Simulation summary

r²SCANh gives triclinic Ba₃₁CaTi₇SiN₃₂ (P1) an E_compound − E_competing phases of 56 meV/atom. r2SCAN gives a triclinic Y₇MoSi₈O₂₈(1̄11) slab (P1) a γ_surf of 1.22 J m-2. PBEsol gives orthorhombic TaW₂MoN₆ (Cmcm) a G-modulus of 178 GPa and a modulus of elasticity of 434 GPa. r2SCAN gives orthorhombic InNb₂MoO₆ (Amm2) a G-modulus of 36 GPa and a modulus of elasticity of 95 GPa. an estimate of Ce³⁺'s light (PBEsol ΔSCF and a learned potential's force constants, scaled to measurement) predicts that tetragonal tristrontium silicate (Sr₃SiO₅) (P4/ncc) has an estimated photon energy of 5d → 4f emission from trivalent cerium of 2.69 eV. r2SCAN predicts that a tetragonal SrZn₄(103) slab (I4/mmm) has a work function Φ of 3.50 eV. r2SCAN gives the (100) surface of RhIrP (P42/mmc) a γ_surf of 1.95 J m-2. PBEsol predicts that Hf3Os2Ag2 (I4/mmm) has a heat of formation of -0.37 eV/atom. G₀W₀@r²SCAN (with r²SCAN's spin-orbit coupling added) gives (NO2)SbF6 (Cmmm) a smallest direct bandgap in single-shot GW (G₀W₀) with spin–orbit effects of 9.58 eV and a calculated offset of the smallest direct gap above the band gap in G0W0 with SOC of 0.07 eV. r2SCAN gives cubic IrCu₃ (I4₁32) (remark: the magnetic order is undecided) a net magnetization of 0.09 μB per atom. DFT (HSE06) gives triclinic TcB₆O₁₂ (P1̄) (start: HSE06) a HSE06 starting-point band gap for G0W0 of 1.55 eV. r2SCAN predicts that tetragonal SrCu₂SiSe₄ (I4̄2m) has a net magnetization of 0.00 μB per atom.